Calculated properties

Crystal; Space group; Theory; Remark; Result; measured
ThFe₂P₂; I4/mmm; DFT (r2SCAN); -; "largest atomic moment 0.90 μB; magnetisation 0.00 T; size of the spin polarisation at Fermi level 0.0 %; lead of parallel spins over the best other order -154 meV per magnetic atom"; -
Li₅Fe₃Al₂O₁₀; Pm; r2SCAN+U; -; "largest atomic moment 3.72 μB; magnetisation 0.00 T; lead of parallel spins over the best other order -227 meV per magnetic atom"; -
SrMn2Bi2; P-3m1; DFT (r2SCAN); -; "largest atomic moment 4.35 μB; magnetisation 0.00 T; lead of parallel spins over the best other order -194.3 meV per magnetic atom"; -
Sc₂CrTaN₄; P6₃/mmc; DFT (r2SCAN); -; "largest atomic moment 2.34 μB; magnetisation 0.00 T; size of the spin polarisation at Fermi level 0.0 %; lead of parallel spins over the best other order -77 meV per magnetic atom"; -
NiPd; P4/mmm; DFT (r2SCAN); -; "largest atomic moment 0.92 μB; magnetisation 0.46 T; size of the spin polarisation at Fermi level 69 %; lead of parallel spins over the best other order 5 meV per magnetic atom"; -
Y3Fe2AlSi2; Cmcm; DFT (r2SCAN); -; "largest atomic moment 2.51 μB; magnetisation 0.00 T; size of the spin polarisation at Fermi level 0.0 %; lead of parallel spins over the best other order -48 meV per magnetic atom"; -
Ba₂MnNbO₆; I4/mmm; r2SCAN+U; -; "largest atomic moment 3.33 μB; magnetisation 0.00 T; lead of parallel spins over the best other order -9 meV per magnetic atom"; -
YFe₂Si₂; I4/mmm; DFT (PBE); -; "largest atomic moment 0.43 μB; magnetisation 0.00 T; size of the spin polarisation at Fermi level 0.0 %; lead of parallel spins over the best other order 0.0 meV per magnetic atom"; -
NiTiN₂; R-3m; r2SCAN+rVV10; -; "largest atomic moment 1.45 μB; magnetisation 0.00 T; lead of parallel spins over the best other order -39 meV per magnetic atom"; -
ZnFe₃O₆; P1; r2SCAN+U; -; "largest atomic moment 3.89 μB; magnetisation 0.46 T; lead of parallel spins over the best other order -122 meV per magnetic atom"; -
FeTaO₄ (iron(III) tantalate); P2/c; r2SCAN+U; -; "largest atomic moment 4.02 μB; magnetisation 0.00 T; lead of parallel spins over the best other order -16.2 meV per magnetic atom"; FeTaO4 (P42/mnm): ordered moment 2.96 μB (for Fe, 77 K)
Sr₅Fe₆O₁₈; R3m; DFT (r2SCAN); the magnetic order is undecided; "largest atomic moment 3.54 μB; magnetisation 0.54 T; lead of parallel spins over the best other order -18 meV per magnetic atom"; -
BaSrNi₂O₄; C2/m; DFT (r2SCAN); -; "largest atomic moment 1.21 μB; magnetisation 0.00 T; lead of parallel spins over the best other order -313 meV per magnetic atom"; -
LiPtCrO₄; Imma; DFT (PBEsol); -; "largest atomic moment 2.27 μB; magnetisation 0.00 T; lead of parallel spins over the best other order -52 meV per magnetic atom"; -
MoPO₄; P4₁22; r2SCAN+U; -; "largest atomic moment 1.64 μB; magnetisation 0.00 T"; -
TiF₂ (titanium difluoride); Fm-3m; DFT (r2SCAN); -; "largest atomic moment 1.46 μB; magnetisation 0.00 T; lead of parallel spins over the best other order -3 meV per magnetic atom"; -
Na₂Cu₂TeO₆; C2/m; DFT (r2SCAN); -; "largest atomic moment 0.65 μB; magnetisation 0.00 T; lead of parallel spins over the best other order -15.3 meV per magnetic atom"; -
K₃MnS₄; P-6; r2SCAN+rVV10; -; "largest atomic moment 2.96 μB; magnetisation 0.00 T; lead of parallel spins over the best other order -60 meV per magnetic atom"; -
Sr2CrNbO6; Fm-3m; hybrid DFT (HSE06); -; "largest atomic moment 2.39 μB; magnetisation 0.00 T; lead of parallel spins over the best other order -24 meV per magnetic atom"; -
Eu3Cu2P2N; R-3m; DFT (r2SCAN); -; "largest atomic moment 6.73 μB; magnetisation 1.57 T; size of the spin polarisation at Fermi level 91 %; lead of parallel spins over the best other order 16 meV per magnetic atom"; -
NiFeGa₂S₅; R3m; r2SCAN+rVV10; -; "largest atomic moment 3.29 μB; magnetisation 0.00 T; lead of parallel spins over the best other order -165.6 meV per magnetic atom"; -
Cs₃MnCl₆; P2₁/c; DFT (PBE); -; "largest atomic moment 3.50 μB; magnetisation 0.00 T; lead of parallel spins over the best other order 0.0 meV per magnetic atom"; -
Mn₂VS₃; P6₃/mcm; DFT (r2SCAN); -; "largest atomic moment 4.24 μB; magnetisation 0.00 T; lead of parallel spins over the best other order -215 meV per magnetic atom"; -
FeSbO₄ (iron antimonate); P-42₁m; DFT (r2SCAN); -; "largest atomic moment 3.89 μB; magnetisation 0.00 T; lead of parallel spins over the best other order -131 meV per magnetic atom"; -
LiCo₃Rh₄; P4/mmm; DFT (r2SCAN); -; "largest atomic moment 2.44 μB; magnetisation 1.24 T; size of the spin polarisation at Fermi level 67 %; lead of parallel spins over the best other order 208 meV per magnetic atom"; -
CrTiO3; R3c; DFT (PBE); -; "largest atomic moment 2.01 μB; magnetisation 0.46 T; size of the spin polarisation at Fermi level 100 %"; -
K2MnF6; P63mc; DFT (PBE); -; "largest atomic moment 2.38 μB; magnetisation 0.00 T; lead of parallel spins over the best other order 0.0 meV per magnetic atom"; -
KMnBi; P4/nmm; DFT (r2SCAN); -; "largest atomic moment 4.37 μB; magnetisation 0.00 T; lead of parallel spins over the best other order -234 meV per magnetic atom"; ordered moment 4.5 μB (powder, for Mn, 8.5 K, neutron diffraction)
HgPdF₄; P2₁/c; DFT (r2SCAN); -; "largest atomic moment 1.37 μB; magnetisation 0.00 T; lead of parallel spins over the best other order -50 meV per magnetic atom"; -
Mn₂TeO₆; P-31c; DFT (PBE); -; "largest atomic moment 3.13 μB; magnetisation 0.72 T"; -
1144-type KCaFe₄As₄; -; r2SCAN+rVV10; -; "largest atomic moment 2.82 μB; magnetisation 0.00 T; size of the spin polarisation at Fermi level 0.0 %; lead of parallel spins over the best other order -146 meV per magnetic atom"; -
Ag₂CuMnO₄; P2/m; DFT (PBE); -; "largest atomic moment 2.39 μB; magnetisation 0.00 T; lead of parallel spins over the best other order -1 meV per magnetic atom"; -